[r2SCAN meta-GGA] hexagonal MgMn6In2Ga2Sn2 [P6/mmm]: V/N = 18 Å^3/atom
[r2SCAN meta-GGA] rhombohedral Cu2ReO3(CN)3 [R3]: V/N = 18 Å^3/atom
[r2SCAN meta-GGA] Na3AuNb2O4 [R-3m]: V/N = 13 Å^3/atom
[r²SCAN+rVV10] RbBr3 [Pnma]: V/N = 34 Å^3/atom
[r2SCAN meta-GGA] V5Be2B4 [Immm], no spin: V/N = 9 Å^3/atom
[r2SCAN meta-GGA] tetragonal SmIrSi3 [I4mm]: V/N = 17 Å^3/atom
[r²SCAN+rVV10] trigonal HfMo2O8 [P-3m1]: V/N = 15 Å^3/atom
[r²SCAN+rVV10] monoclinic Tl2Ag2TeS [P21/m]: V/N = 26 Å^3/atom
[r²SCAN+U+rVV10] orthorhombic WOBr2 [Immm]: V/N = 23 Å^3/atom
[r²SCAN+rVV10] monoclinic Ca(HSO4)2·H2O [C2/c]: V/N = 12 Å^3/atom
[r2SCAN meta-GGA] orthorhombic K4Ba2MnSi2 [Amm2]: V/N = 49 Å^3/atom
[r²SCAN+D4] triclinic Si3H3OBr7·2H2O [P1]: V/N = 22 Å^3/atom
[r2SCAN meta-GGA] monoclinic BaSrAt4 [Pm]: V/N = 50 Å^3/atom
[r2SCAN meta-GGA] triclinic Li5B3O4F6 [P1]: V/N = 9 Å^3/atom
[r2SCAN meta-GGA] monoclinic LiCoBO3 [Cc]: V/N = 10 Å^3/atom
[r2SCAN meta-GGA] monoclinic BaRe(PO4)2 [C2/m]: V/N = 14 Å^3/atom
[DFT (PBE)] cubic HfIr [F-43m]: V/N = 26 Å^3/atom
[r²SCAN+D3] rhombohedral Sb2Te3 [R-3m]: V/N = 33 Å^3/atom [measured: volume 31.24 Å³/atom (diffraction)]
[r2SCAN meta-GGA] Mn2RuPd9 [Cmmm]: V/N = 15 Å^3/atom
[r2SCAN meta-GGA] orthorhombic BaSrMn2As4 [Amm2]: V/N = 25 Å^3/atom
[DFT (PBE)] trigonal Mg3As2: V/N = 22 Å^3/atom [measured: Mg3As2 (Pn-3m): volume 22.70 Å³/atom (diffraction)]
[r²SCAN+U] tetragonal MnCm2O4 [I4/mmm]: V/N = 14 Å^3/atom
[r²SCAN+rVV10] monoclinic Ti2RhIrSn2 [P21/m], non-spin-polarized: V/N = 17 Å^3/atom
[DFT (PBE)] triclinic LiMn2F5 [P-1]: V/N = 13 Å^3/atom
[r2SCAN meta-GGA] L12 MnNi3 [Pm-3m]: V/N = 11 Å^3/atom [measured: volume 11.60 Å³/atom (diffraction)]
[DFT (PBEsol)] cubic SrMoO3 [Pm-3m]: V/N = 12 Å^3/atom
[HSE06+D3] BeIF [C2221]: V/N = 20 Å^3/atom
[r2SCAN meta-GGA] LiNiCr4S8 [F-43m]: V/N = 17 Å^3/atom
[r2SCAN meta-GGA] rhombohedral CaSiF6 [R-3]: V/N = 14 Å^3/atom
[r2SCAN meta-GGA] monoclinic LaAlTiO5 [C2/m]: V/N = 11 Å^3/atom
[r2SCAN meta-GGA] YRh2Al3 [P6/mmm]: V/N = 17 Å^3/atom
[r2SCAN meta-GGA] orthorhombic La3NF6 [Imm2]: V/N = 16 Å^3/atom